DFT results

When rhombohedral Cd2Zn3S3Se2 [R3m] is calculated with HSE06, the theoretical smallest direct gap is 1.710 eV.
We ran HISS on tetragonal B2PAs [I-42d] (-4.5% uniaxial strain parallel to [110]) and found that its theoretical smallest direct gap is 1.827 eV.
We ran optB86b-vdW on HfTi4S10 [C2/m] (remark: doubtful: the gap is so narrow that the bands may be crossed or inverted) and found that its theoretical smallest direct gap is 0.168 eV.
When Hf2ZrSSe5 [P3m1] is calculated with HISS, the theoretical smallest direct gap is 2.241 eV.
We ran HSE06 on monoclinic HfO2 [P21/c] (-1% biaxial strain in the (010) plane) and found that its theoretical smallest direct gap is 5.789 eV. As measured, unstrained HfO2 (monoclinic, P21/c) has a smallest direct gap of 5.61 eV (powder, 300 K, diffuse reflectance).
When tetragonal BeO (beryllium monoxide) [I4/m] is calculated with HSE06, the theoretical smallest direct gap is 8.421 eV. When BeO (wurtzite, P63mc) is measured, the band gap is 10.6 eV.
We ran DD-PBE0+SOC on monoclinic BaPbS2 [Pm] and found that its theoretical smallest direct gap is 1.504 eV.
We ran MS-B86bl on orthorhombic HfPbO4 [Cmmm] (cell parameters taken from HfSnO4) and found that its theoretical smallest direct gap is 1.635 eV.
When rhombohedral Mg3Zn2Se5 [R-3m] is calculated with GW (G0W0 from r2SCAN), the theoretical smallest direct gap is 2.160 eV.
When monoclinic Ag6AsPS8 [Pm] (-2.4% uniaxial strain parallel to [100]) is calculated with WC, the theoretical smallest direct gap is 0.608 eV.
When trigonal SnPtS2Se2 [P-3m1] (ε_biax = +2% in the (0001) plane) is calculated with HISS, the theoretical smallest direct gap is 1.694 eV.
We ran WC on SiGe [R-3m] (+1.5% biaxial strain in the (0001) plane, other dimensions held) and found that its theoretical smallest direct gap is 0.252 eV.